Computed values

| Compound | Space group | System | Method | Calculated lowest direct bandgap [eV] | experiment |
|---|---|---|---|---|---|
| orthorhombic ordered Ti0.5Zr0.5O2 | Cmmm, orthorhombic | - | HSE06 | 3.831 | Ti0.5Zr0.5O2 (alloy, Pbcn): band gap = 3.65 eV (diffuse reflectance at room temperature) |
| monoclinic ordered In0.5GaAl0.5O3 | Cm, monoclinic | -1% axial strain in the [001] direction | PBE | 2.108 | - |
| macedonite (O3PbTi) | - | - | GW (G0W0@LDA) | 4.316 | - |
| rhombohedral ordered ScAl0.5Ga0.5O3 | R3, rhombohedral | ε_biax = +1.2% in the (0001) plane | PBE | 4.225 | - |
| orthorhombic CdPb5S6 | Cmm2, orthorhombic | keeping the CdSn5S6 lattice | HSE06@PBE | 0.878 | - |
| monoclinic ordered SnSe1.25S0.75 | Cm, monoclinic | ε_biax = -1% in the (010) plane | r2SCAN | 0.771 | - |
| Zn4SnSiO8 | F-43m | - | HSE06@PBE | 3.306 | - |
| orthorhombic GeS | Pnma, orthorhombic | - | PBEsol | 1.111 | smallest direct gap = 1.6 eV (single crystal, room-temperature absorption) |